{"compound": "GaIn3N2As2", "space_group": "Fmm2, No. 42", "method": "DFT (PBEsol)", "density of electronic states g(E) within roughly 0.4 eV on either side of the Fermi level [states/eV per atom]": 0.161, "energy of mixing ΔE_mix (reference states: Ga2NAs and In2NAs, both in space group P-4m2) [meV atom⁻¹]": -2.568}
{"compound": "Hf4CN3", "space_group": "C2/m, No. 12", "system": "Zr substituting for Hf (Zr_Hf) (next to 1 C and 5 N), dopant: Zr, 6.25%", "method": "vdW-DF-C09", "density of electronic states g(E) within roughly 0.4 eV on either side of the Fermi level [states/eV per atom]": 0.263}
{"compound": "Zr2Hf2CN2", "space_group": "R3m, No. 160", "system": "neutral Hf self-interstitial (Hf_i), periodic cell with 28 atoms", "method": "WC", "density of electronic states g(E) within roughly 0.4 eV on either side of the Fermi level [states/eV per atom]": 0.352}
{"compound": "Nb2CAs MAX phase", "system": "neutral Nb vacancy defect (Vac_Nb), periodic cell with 32 atoms", "method": "vdW-DF-C09", "density of electronic states g(E) within roughly 0.4 eV on either side of the Fermi level [states/eV per atom]": 0.298}
{"compound": "Nb2CS2", "space_group": "R-3m, No. 166", "system": "Ta substituting for Nb (Ta_Nb), dopant: Ta, 25%", "method": "DFT (PBE)", "density of electronic states g(E) within roughly 0.4 eV on either side of the Fermi level [states/eV per atom]": 0.282}
{"compound": "TaP", "space_group": "P-6m2, No. 187", "method": "r2SCAN meta-GGA", "density of electronic states g(E) within roughly 0.4 eV on either side of the Fermi level [states/eV per atom]": 0.164}
{"compound": "SnGe3", "space_group": "P-4m2, No. 115", "method": "r2SCAN meta-GGA", "density of electronic states g(E) within roughly 0.4 eV on either side of the Fermi level [states/eV per atom]": 0.038}
{"compound": "LiIn2", "space_group": "P-3m1", "system": "Ga substituting for Li, 11.1% Ga", "method": "revPBE", "remark": "doubtful: the k-mesh, or the interpolation on it, may be too coarse", "density of electronic states g(E) within roughly 0.4 eV on either side of the Fermi level [states/eV per atom]": 0.434}
{"compound": "Ti4HfSe10", "space_group": "P-3m1, No. 164", "system": "neutral Ti vacancy defect (Vac_Ti) (site 1 of 2), periodic cell with 45 atoms", "method": "PBE+D3(BJ)", "density of electronic states g(E) within roughly 0.4 eV on either side of the Fermi level [states/eV per atom]": 0.416}
{"compound": "Ti2SSe3", "space_group": "P3m1", "system": "neutral H interstitial, 24-atom cell", "method": "PBE+D3(BJ)", "density of electronic states g(E) within roughly 0.4 eV on either side of the Fermi level [states/eV per atom]": 0.341}
{"compound": "lautite (CuAsS)", "space_group": "Pnma, No. 62", "method": "r2SCAN meta-GGA", "density of electronic states g(E) within roughly 0.4 eV on either side of the Fermi level [states/eV per atom]": 0.070}
{"compound": "Ti2Hf", "space_group": "P-3m1, No. 164", "system": "neutral Ti antisite on the Hf site (Ti_Hf), periodic cell with 24 atoms", "method": "AM05", "remark": "doubtful: the average over energy may be far from the value at the Fermi level itself, and can even change the other way", "density of electronic states g(E) within roughly 0.4 eV on either side of the Fermi level [states/eV per atom]": 1.186}
{"compound": "Mg3Ni18Pt2B6", "space_group": "Immm", "system": "close pair", "method": "r2SCAN meta-GGA", "remark": "doubtful", "density of electronic states g(E) within roughly 0.4 eV on either side of the Fermi level [states/eV per atom]": 0.684}
{"compound": "Mo2CuAl5", "space_group": "P4/mmm", "method": "DFT (PBE)", "density of electronic states g(E) within roughly 0.4 eV on either side of the Fermi level [states/eV per atom]": 0.189}
{"compound": "L12 Fe3Pt", "space_group": "Pm-3m", "experiment": "ordered moment 2.7 μB (for Fe)", "method": "DFT (PBEsol)", "density of electronic states g(E) within roughly 0.4 eV on either side of the Fermi level [states/eV per atom]": 1.206, "spin polarization around the Fermi energy [%]": -27.56, "highest spin magnetic moment among all atomic sites [μB]": 2.522}
{"compound": "TaWSSe3", "space_group": "P3m1", "method": "PBE+D3(BJ)", "density of electronic states g(E) within roughly 0.4 eV on either side of the Fermi level [states/eV per atom]": 0.357}